## Mg5S4Te [I4/m]
HSE results
average volume per atom: 19.2 Å^3/atom

## WTe3O12 [R-3]
MACE-MPA-0 (machine-learned potential) results
average volume per atom: 12.4 Å^3/atom

## SrNbO3 [R-3m]
optPBE-vdW results
average volume per atom: 13.5 Å^3/atom
experiment: SrNbO3 (Pnma): volume = 13.07 Å³/atom (diffraction)

## Ta3C2N [Ama2]
GGA-PBEsol results
average volume per atom: 11.7 Å^3/atom

## K2Pd3Te4 [Fmmm]
GGA-PBEsol results
average volume per atom: 28.9 Å^3/atom

## Mo2CrWMn2Al2 [P-4m2]
r²SCAN results
remark: doubtful
average volume per atom: 14.7 Å^3/atom

## Mo2CrRuN4 [P-3m1]
r²SCAN results
average volume per atom: 9.5 Å^3/atom

## ruthenium diselenide [Pa-3]
GGA-PBEsol results
average volume per atom: 17.3 Å^3/atom
experiment: volume = 17.41 Å³/atom (diffraction)

## MnZnCr3AlSe8 [R3m]
GGA-PBEsol results
average volume per atom: 20.6 Å^3/atom

## Li6TaBiO8 [Fmm2]
GGA-PBEsol results
average volume per atom: 9.8 Å^3/atom

## CrZn7Ir [Imm2]
SevenNet-0 (machine-learned potential) results
average volume per atom: 14.3 Å^3/atom

## ordered BaCaCdAs0.5P0.5Bi [Cm]
SevenNet-0 (machine-learned potential) results
average volume per atom: 31.9 Å^3/atom

## Cd3STe2 [Imm2]
PET-OMat-S+D3(BJ) (machine-learned potential) results
average volume per atom: 31.2 Å^3/atom

## B6Sb [R-3m]
MACE-MPA-0 (machine-learned potential) results
average volume per atom: 10.6 Å^3/atom

## KZnScCl6 [C2]
GGA-PBEsol results
average volume per atom: 27.1 Å^3/atom

## La4PdSeSO [P-1]
GGA-PBEsol results
average volume per atom: 23.7 Å^3/atom

## Pd2CuIn [P3m1]
PET-MAD-S 1.6 (machine-learned potential) results
average volume per atom: 15.9 Å^3/atom

## ordered CsCu3STe0.5Se0.5 [Cm]
r²SCAN results
average volume per atom: 29.6 Å^3/atom

## ordered Sc0.25In0.25Ga0.25Al0.25N [Pm]
PET-MAD-S 1.6 (machine-learned potential) results
average volume per atom: 12.9 Å^3/atom

## CeNi2As2 [P4/nmm]
GGA-PBEsol results
average volume per atom: 15.9 Å^3/atom

## Ca3MgC6 [Pm]
r²SCAN results
average volume per atom: 15.8 Å^3/atom

## SrH2S2 [P-3m1]
BEEF-vdW results
average volume per atom: 24.2 Å^3/atom

## V6CrGa [Pm-3]
GGA-PBEsol results
average volume per atom: 12.8 Å^3/atom

## Rb2CdF4 [I4/mmm]
PBEsol+D3 results
average volume per atom: 19.1 Å^3/atom

## La2ScAg [P4mm]
PET-OMAD-S (machine-learned potential) results
average volume per atom: 27.0 Å^3/atom

## V4Mo5 [C2/m]
MACE-MPA-0 (machine-learned potential) results
average volume per atom: 14.8 Å^3/atom

## Mg3Zn4CdS2Se2Te4 [P1]
r²SCAN results
average volume per atom: 26.8 Å^3/atom

## YLuSc2In2O [Cmcm]
r²SCAN results
average volume per atom: 22.0 Å^3/atom

## Zn3SeTe2 [Cc]
HSE results
average volume per atom: 26.9 Å^3/atom

## ordered Mo0.5W1.5OsTe4 [P1]
HSE results
average volume per atom: 25.6 Å^3/atom

## ordered Cs0.5K0.5NaSe [P2_1/m]
HSE results
average volume per atom: 31.7 Å^3/atom

## Ta2W3 [Fmmm]
HSE results
average volume per atom: 16.6 Å^3/atom